Calculated properties

1. CrFeP (Pnma): r2SCAN formation enthalpy -0.51 eV/atom
2. stannite Cu2HgGeTe4: HSE06 with spin-orbit coupling where it matters, at 300 K electron density-of-states effective mass (HSE06) 0.25 m0
3. α-zirconium monosilicide (Pnma): Meep, on r2SCAN wire-grid polarizer extinction ratio at 365 nm 32.7 dB, TM transmittance of the wire-grid polarizer at 365 nm 65 %
4. orthorhombic SrLaGaO4 (strontium lanthanum gallate) (P212121): r2SCAN density 5.76 g/cm³, energy above the convex hull of competing phases 6 meV atom⁻¹, cohesion energy 5.83 eV/atom [experiment: SrLaGaO4 (K2NiF4 type, I4/mmm): density 6.388 g/cm³]
5. Ga2Te2Se (Cc): derived from AMSET without the carriers' screening of phonons (r2SCAN's bands fitted to HSE06's, with spin-orbit coupling), and from the phonons' Boltzmann equation (r2SCAN+rVV10) maximum p-type thermoelectric figure of merit at 600 K (κ_L scaled from 300 K) 0.251
6. cubic O6 Pb2 Sb1 Y1 (Fm-3m): r2SCAN mean atomic volume 14.5 Å³ per atom [experiment: O6 Pb2 Sb1 Y1 (C2/c): volume 14.33 Å³/atom (300 K, diffraction)]
7. Bi16O25 (I-42m): r2SCAN+rVV10 site magnetic moment (max.) 0.49 μB, magnetization 0.04 T, FM stabilisation energy against the most favourable competing order 4 meV per magnetic atom
8. orthorhombic Ba1 In2 Pb6 (Immm): r2SCAN formation enthalpy -0.16 eV/atom
9. B4 magnesium selenide, gap: HSE06: the Bethe-Salpeter equation (on r2SCAN's bands) lowest singlet exciton binding energy from the Bethe–Salpeter equation 0.173 eV, E(first bright exciton) − E(S_1) 0.000 meV, energy of the first non-dark singlet exciton relative to the lowest singlet 0.000 meV, total oscillator strength of the lowest bright exciton 0.63 per nm³, first bright exciton's oscillator strength in its most strongly absorbed polarisation 1.9 per nm³, singlet–triplet energy gap ΔE_ST 13.3 meV
10. Zr3Sb (I-4): r2SCAN mean atomic volume 23.2 Å³ per atom
11. tetragonal Ag2 Be1 Si1 Te4 (I-4): Boltzmann equation in r2SCAN+rVV10 wave-like tunneling fraction of the lattice thermal conductivity at 300 K from the Boltzmann transport equation with r2SCAN 6.20 %, ratio of the largest to the smallest principal lattice thermal conductivity at 300 K in r2SCAN with van der Waals interactions 1.19, κ_lat along the lowest-conductivity axis (T = 300 K, r2SCAN+rVV10) 1.31 W/m·K, mean fractional phonon linewidth ⟨Γ/ω⟩ at T = 300 K from vdW-corrected r²SCAN 2.7 %, r2SCAN BTE lattice thermal conductivity at 300 K, averaged over x, y and z 1.48 W/m·K
12. orthorhombic Sn1 Te4 Zr1 (Cmc21), (010) face: r2SCAN γ_surf 0.05 J/m2
13. cubic Cd2 In1 Pd1 (F-43m): r2SCAN, from the Fermi surface average Drude plasma frequency 7.47 eV
14. monoclinic Ir5 Y6 (C2/m): HSE06, intrinsic part, bands filled at 300 K σ_SH (HSE06) 344 ħ/e S/cm, SHC for spin along the spin-current direction (HSE06) 132 ħ/e S/cm
15. cubic Cr4 Se8 Si1 (F-43m): r2SCAN mean atomic volume 21.7 Å³ per atom
16. matlockite-type lead bromofluoride: Boltzmann equation in the hybrid HSE06 HSE06-BTE average phonon linewidth normalized by frequency at 300 K 25.63 %
17. monoclinic Cl3 Nd5 O10 Te2 (C2/m): r2SCAN+rVV10 shear modulus of elasticity 30 GPa, elastic modulus (E) 78 GPa
18. tetragonal Al1 Li1 Pd6 (P4/mmm): r2SCAN plasma energy ħω_p (r2SCAN) 5.46 eV, r2SCAN resistivity of a square wire of width 8 nm at 300 K 24.9 μΩ·cm, Ziman resistivity ρ_e-ph at T = 77 K (r²SCAN) 3.21 μΩ·cm, Drude mean free time of electrons at 300 K from the r2SCAN functional 10.1 fs, phonon-limited TCR at 300 K 0.349 % per K, resistivity anisotropy ρ_max/ρ_min (r2SCAN) 1.13
19. monoclinic B1 Cu1 F5 (C2/c), (130) face: r2SCAN γ_surf 0.24 J/m2
20. orthorhombic Li1 Ni1 O4 Sb1 (Imma): Boltzmann equation in r2SCAN+U (remark: without scattering by spins) r2SCAN+U Boltzmann-transport phonon thermal conductivity anisotropy factor (highest/lowest direction) at T = 300 K 1.60, smallest principal value of the lattice thermal conductivity tensor at 300 K from the Boltzmann transport equation with r²SCAN+U 13.10 W/m·K, average lattice thermal conductivity at 300 K from the Boltzmann transport equation with r2SCAN+U 15.76 W/m·K, average lattice thermal conductivity at 300 K for a grain size of 20 nm (r2SCAN+U) 4.67 W/m·K
21. cubic Ag1 Cd1 Cr4 Se8 (F-43m): r2SCAN mean atomic volume 22.2 Å³ per atom
22. Ag3SbO4 (C2221): r2SCAN formation enthalpy -0.77 eV/atom
23. orthorhombic Dy6 Ni2 Si1 (Immm): r2SCAN (remark: 4f moments left out) magnetic moment per atom 0.00 μB/atom
24. hexagonal Ca5 Cu1 Si3 (P63/mcm): r2SCAN, for the best-conducting or the mean polarisation (remark: above a zero of ε1 at 0.92 eV that is too damped to count) ħω_p of the lowest plasmon (most conductive polarisation or polarisation average) 12.50 eV